{"compound": "cubic HgRbKTe", "space_group": "F-43m, #216", "method": "SevenNet-0+D3(BJ) (machine-learned potential)", "compression modulus [GPa]": 19}
{"compound": "monoclinic MoTa4Ti", "space_group": "C2/m, #12", "system": "ε_[100] = -1.5%, uniaxial", "method": "r2SCAN meta-GGA", "longest Mo bond length in the first coordination shell [Å]": 2.826, "strain averaged over the two transverse directions [%]": 0.559}
{"compound": "tetragonal Al2CuCo3", "space_group": "P4mm, #99", "method": "optB88-vdW", "density of states within about 0.2 eV of the Fermi energy [states/eV per atom]": 0.770, "spin polarisation in the vicinity of the Fermi level [%]": -41.21, "largest local magnetic moment (spin contribution) [μ_B]": 1.330}
{"compound": "cubic InCuPtSc", "space_group": "F-43m, #216", "system": "constrained to the ScPtPdIn lattice", "method": "r2SCAN meta-GGA", "remark": "without LO-TO splitting", "top zone-centre optical mode [cm-1]": 213}
{"compound": "BaGeF6", "space_group": "R-3m", "method": "vdW-DF2", "V/N [Å³ per atom]": 14.7, "experiment": "volume = 13.63 Å³/atom (diffraction)"}
{"compound": "orthorhombic HgLiFrTeSe", "space_group": "C2221, #20", "method": "DFT (PBEsol)", "formation energy from the elements [eV/atom]": -0.82}
{"compound": "Th3As4", "space_group": "R-3m", "method": "optB86b-vdW", "density of states within about 0.2 eV of the Fermi energy [states/eV per atom]": 0.288}
{"compound": "rhombohedral AlZnAsS", "space_group": "R3m, #160", "system": "constrained to the ZnAlPS lattice", "method": "r2SCAN meta-GGA", "average nearest-neighbour interatomic distance [Å]": 2.315, "mean As-site bond distance (CN = 4) [Å]": 2.367}
{"compound": "TaRhIr2", "space_group": "P4/mmm", "system": "on the lattice of TaRhNi2", "method": "DFT-LDA", "density of states within about 0.2 eV of the Fermi energy [states/eV per atom]": 0.329, "mean Fermi speed [10⁵ m/s]": 7.322}
{"compound": "rhombohedral InSiP", "space_group": "R3m, #160", "method": "r2SCAN+D3(BJ)", "calculated bandgap energy [eV]": 1.13}
{"compound": "antiperovskite ZnNi3C", "method": "DFT-LDA", "density of states within about 0.4 eV of the Fermi energy [states/eV per atom]": 0.701}
{"compound": "MgCd3S2Se2", "space_group": "R3m", "system": "+1% biaxial strain in the (0001) plane", "method": "DSH", "calculated bandgap energy [eV]": 1.29}
{"compound": "hexagonal ReSTe", "space_group": "P-6m2, #187", "method": "r2SCAN+rVV10", "compression modulus [GPa]": 46}
{"compound": "rhombohedral Mo3Ta3Sb2", "space_group": "R32, #155", "method": "HSE06 hybrid DFT", "formation energy from the elements [eV/atom]": -0.16}
{"compound": "B-tantalum pentoxide", "system": "external pressure of 3 GPa", "method": "DFT (PBEsol)", "V/N [Å³ per atom]": 11.7, "experiment": "Ta2O5 (Pmmm) at ambient pressure: volume = 12.73 Å³/atom (diffraction)"}
{"compound": "tetragonal Mg2LiNS", "space_group": "P4/mmm, #123", "method": "DFT (PBEsol)", "remark": "without LO-TO splitting", "top zone-centre optical mode [cm-1]": 680}